{"formula": "AlAu2Pd3", "sg": "Cmmm", "xc": "PET-OMat-S (machine-learned potential)", "V/N [A^3/atom]": 15.9}
{"formula": "GaPd6La2", "sg": "C2/m", "xc": "MACE-MPA-0 (machine-learned potential)", "V/N [A^3/atom]": 19.5}
{"formula": "SrH2PbO2Br2", "sg": "Cm", "xc": "HSE06", "V/N [A^3/atom]": 20.0}
{"formula": "lead hafnium oxide (PbHfO3)", "sg": "R-3", "observed": "PbHfO3 (Pbam): volume = 14.12 Å³/atom (diffraction)", "xc": "HSE06", "remark": "doubtful: it relaxed to a cell whose proportions differ from the given one's by over 8%", "V/N [A^3/atom]": 19.5}
{"formula": "ZnNi2Ca2", "sg": "Immm", "xc": "r2SCAN", "V/N [A^3/atom]": 18.9}
{"formula": "ZnRh2Ba", "sg": "R3m", "xc": "PBEsol", "V/N [A^3/atom]": 22.6}
{"formula": "Zn6ZrHf3Sc2", "sg": "I4mm", "xc": "r2SCAN", "V/N [A^3/atom]": 18.0}
{"formula": "GaAlLiSc2", "sg": "Pmc21", "xc": "HSE12s", "V/N [A^3/atom]": 19.8}
{"formula": "Ti6N", "sg": "P-31m", "xc": "BEEF-vdW", "V/N [A^3/atom]": 15.4}
{"formula": "SnAu2Sb", "sg": "R3m", "xc": "r2SCAN", "V/N [A^3/atom]": 23.6}
{"formula": "AlGa2MgCa", "sg": "I-4m2", "xc": "r2SCAN+rVV10", "V/N [A^3/atom]": 20.7}
{"formula": "Ni5Cr", "sg": "P4/mmm", "xc": "r2SCAN+rVV10", "V/N [A^3/atom]": 10.5}